PrMo2Si2C in P4/mmm, -2.25% (001) biaxial strain | MACE-MPA-0 (machine-learned potential) | volume: 16.0 Å3/atom; vs measured: unstrained PrMo2Si2C (P4/mmm): volume = 16.01 Å³/atom (295 K, diffraction)
Cd5ZnS3Se3 in P3m1, -0.75% (10-10) biaxial strain | DFT-r2SCAN | volume: 26.0 Å3/atom
CdY in Pm-3m | DFT-r2SCAN | volume: 26.0 Å3/atom; vs measured: volume = 25.72 Å³/atom (diffraction)
SrSnS2 in Pmc21 | DFT-PBEsol | volume: 25.7 Å3/atom
TaNb2W4Ru in R-3m | DFT-r2SCAN | volume: 16.3 Å3/atom
Bi2Te3 in C2/m, at 0.5 GPa | rev-vdW-DF2 | volume: 33.4 Å3/atom; vs measured: Bi2Te3 (R-3m) at ambient pressure: volume = 33.95 Å³/atom (diffraction)
La2Cu2S5 in P42/m | HSEsol | volume: 21.5 Å3/atom
tantalum heminitride in P-31m, -0.75% (0001) biaxial strain | PET-OMat-S (machine-learned potential) | volume: 13.4 Å3/atom
NbMo3Se6Te2 in P3m1, 6 GPa | rev-vdW-DF2 | volume: 19.9 Å3/atom
Ca3SiO in Imma, -4.5% (010) biaxial strain | DFT-PBEsol | volume: 18.9 Å3/atom; vs measured: unstrained Ca3SiO (Pnma): volume = 20.98 Å³/atom (diffraction)
sulphur hexafluoride in Im-3m, 6 GPa | MACE-MPA-0+D3(BJ) (machine-learned potential) | volume: 12.1 Å3/atom; vs measured: SF6 (C2/m) at ambient pressure: volume = 12.64 Å³/atom (diffraction)
AuTaBr6 in R-3, 4 GPa | DFT-PBEsol | volume: 24.6 Å3/atom
Ta2RhNi8 in C2/m | DFT-PBEsol | volume: 11.8 Å3/atom
ZnGeSe3 in R-3 | DFT-r2SCAN | volume: 23.4 Å3/atom
beta-indium(II) selenide, initial symmetry P63/mmc | r2SCAN+D3(BJ) | volume: 29.7 Å3/atom
L10 iron platinum in P4/mmm, 2 GPa | OFR2 | volume: 13.4 Å3/atom; vs measured: FePt (P4/mmm) at ambient pressure: volume = 13.70 Å³/atom (diffraction)
V3WC4 in P4/mmm | DFT-HSE06 | volume: 9.1 Å3/atom
SrCu2O4 in I41/a | SevenNet-0 (machine-learned potential) | volume: 12.4 Å3/atom
gamma-TiCu in P4/nmm | SOGGA | volume: 13.7 Å3/atom; vs measured: volume = 14.22 Å³/atom (diffraction)
TlMgSbBr6 in P312 | DFT-PBEsol | volume: 33.9 Å3/atom
ordered Na0.5Li0.5BC in P-6m2, under uniaxial strain of +1% in the [0001] direction | CHGNet 0.3.0 (machine-learned potential) | volume: 8.8 Å3/atom
Sc3Co4Si4 in Immm | DFT-PBEsol | volume: 13.7 Å3/atom
A15 Mo3Al | CHGNet 0.3.0 (machine-learned potential) | volume: 15.5 Å3/atom
Al2W2O7 in C2/m, 5 GPa | PET-OMat-S (machine-learned potential) (remark: doubtful: it relaxed to a cell whose proportions differ from the given one's by over 8%) | volume: 11.6 Å3/atom